{"compound": "A15 Nb3Pb", "space_group": "Pm-3n", "method": "rev-vdW-DF2", "volume [A^3/atom]": 19, "observed": "volume 18.96 Å³/atom (diffraction)"}